WSTe (space group R3m), +1% biaxial strain in the (0001) plane / rev-vdW-DF2 / energy difference ΔE with respect to the unstrained lattice 2.831 meV atom⁻¹ / average of the two in-plane principal stresses (tension taken as positive) 2.024 GPa
Sc4Au3In (space group R-3m), +2% biaxial strain in the (10-10) plane / PBEsol / lowest ω_opt(Γ) (< 0 if imaginary) 12.77 cm^-1
Sr₂PtZn (space group Amm2, #38) / PET-OMAD-S (machine-learned potential) / bulk elastic modulus 38 GPa
montroydite (HgO) (space group Pnma), -1% biaxial strain in the (001) plane / HSE06+D3 (remark: without LO-TO splitting) / highest Γ-point phonon frequency 616 cm^-1
Mg₂SnPbS₂Se₂ (space group Cm, #8), -1% axial strain in the [001] direction / r²SCAN / volume per atom 23.1 Å^3/atom
Sb₄Se₃ (space group Pnma, #62), pressurized to 1 GPa / r2SCAN+D3(BJ) / theoretical min. direct gap 1.192 eV
HgTlAlSeTe₃ (space group P1, #1) / TM / theoretical min. direct gap 0.560 eV
Pb₃Sn₂SeTe₄ (space group I4mm, #107), pressurized to 1.5 GPa / HSE06 / theoretical min. direct gap 0.336 eV
Rb₂PoCl₆ (space group Fm3̄m, #225) / HSE06+BSE / E_b (lowest direct exciton) 1.118 eV / energy of the first bright exciton 3.132 eV / real part of the complex refractive index at 589 nm with excitonic effects 2.020
In₂B₃Sb₅ (space group R3m, #160) / PBEsol / volume per atom 23.1 Å^3/atom
La₂Co₂I (space group P6̄m2, #187) / r²SCAN (remark: doubtful) / phonon-induced electrical resistivity parallel to the basal plane at 300 K 116.2 μΩ-cm / e-ph resistivity at 300 K (I ∥ c) 4906 μΩ-cm / e-ph coupling constant 0.603 / electron mean free path at 300 K 2.058 nm
Mg3Zn3S2Te4 (space group P3m1) / MACE-MPA-0 (machine-learned potential) / E_f -0.77 eV atom⁻¹
Na₃SbS₄ (space group P4̄3m, #215) / r²SCAN / volume per atom 28.6 Å^3/atom; vs experiment: Na3SbS4 (P-421c): volume = 23.39 Å³/atom (diffraction)
rutile VO2 (space group P42/mnm) / v2-sregTM / density of electronic states g(E) within roughly 0.2 eV on either side of the Fermi level 0.473 states/eV per atom / spin polarization ratio near the Fermi energy 99.92 % / largest single-site spin moment (m_max) 1.057 μB
triclinic Mg₂V₂O₇ / r²SCAN / longest O bond length in the first coordination shell 1.810 Å
Zn₂GaNO₂ (space group Cmc2₁, #36) / LDA / theoretical band-gap energy 1.38 eV